Calculated properties

Q: What does DFT (PBEsol) give for Ti2TaMoSi4 (Pmm2) (+1.5% biaxial strain in the (001) plane, other dimensions held)?
A: The DOS within ~0.2 eV of EF is 0.478 states/eV per atom, the E_strained − E_unstrained is 9.218 meV/atom and the avg. in-plane stress (+ = tension) is 5.994 GPa.

Task: estimate the DFT (PBE) result for InAlBi2 (R-3m) (-3% uniaxial strain along [0001]).
Answer: computed energy gap 0.00 eV

Q: What does PBEsol+D3(BJ) give for As6Ga7P (R3)?
A: The effective mass of electrons is 0.04 m_e.

Task: estimate the DFT (PBE) result for ordered CoGe0.5Si0.5 (P4/mmm) (under 8 GPa) (remark: doubtful).
Answer: average electron speed at the Fermi level 3.897 10⁵ m/s

Q: What does DFT (PBEsol) give for CdSe (P63/mmc)?
A: The Hill-averaged shear modulus GH is 13.23 GPa, the Young's modulus (Voigt–Reuss–Hill average) is 37.36 GPa and the relative energy vs. the sphalerite-type polymorph is 122.5 meV/atom.
Experimentally, CdSe (P63mc) has a shear modulus of 15 GPa (polycrystal, 298 K) and a Young's modulus of 42.17 GPa (polycrystal, 295 K, from pulse-echo speeds of sound).

Task: estimate the DFT (PBEsol) result for Sn2SiGeO8 (Pmmm) (+0.5% uniaxial strain along [100]).
Answer: computed direct gap Eg,dir 1.014 eV

Q: What does DFT (PBE) give for a two-dimensional structure of Bi3SbTe6?
A: The IP is 5.20 eV.

Q: What does PET-OMat-S (machine-learned potential) give for GaO6Pb2Sb (P4/mmm)?
A: The elastic stiffness c44 is 69.31 GPa, the Poisson's ratio (Voigt–Reuss–Hill average) is 0.267, the longitudinal acoustic velocity (polycrystalline average) is 5.273 km/s, the speed of sound (shear waves, polycrystal) is 2.973 km/s and the θD from elastic constants is 418.2 K.